First-principles data

compound	symmetry	system	theory	volume [Å³ per atom]	measured
cubic CsPbCl3	Pm-3m	-	r2SCAN	36.1	volume = 35.22 Å³/atom (diffraction)
MnFe2Ni3	P4/mmm	+1% biaxial strain in the (001) plane	PBEsol	10.8	-
orthorhombic Cs2PbSnBr5Cl	Amm2	-	PBEsol	38.7	-
In3Se2S	Cm	-	PBE+D3(BJ)	28.4	-
orthorhombic K2CuAs	Cmcm	-1.5% biaxial strain in the (001) plane	PET-OMAD-S (machine-learned potential)	26.5	-
rhombohedral RbKSn2O3	R-3m	+1% biaxial strain in the (0001) plane	PBE	24.4	-
rhombohedral SnGeS2	R-3m	-	r2SCAN	21.9	-
Ba2YNbO6	Fm-3m	-2% biaxial strain in the (111) plane	PBEsol	14.5	unstrained Ba2YNbO6 (Fm-3m): volume = 14.99 Å³/atom (diffraction)
AgBSe2	I-42d	at 1.5 GPa	CHGNet 0.3.0+D3(BJ) (machine-learned potential)	18.0	-
BaFe2ZrO6	R3	-	PET-OMat-S (machine-learned potential)	12.9	-
Zr2V3N5	R-3m	-0.75% uniaxial strain along [0001]	PBE	10.1	-
rocksalt ScSe	Fm-3m	-	WC	20.0	volume = 20.09 Å³/atom (diffraction)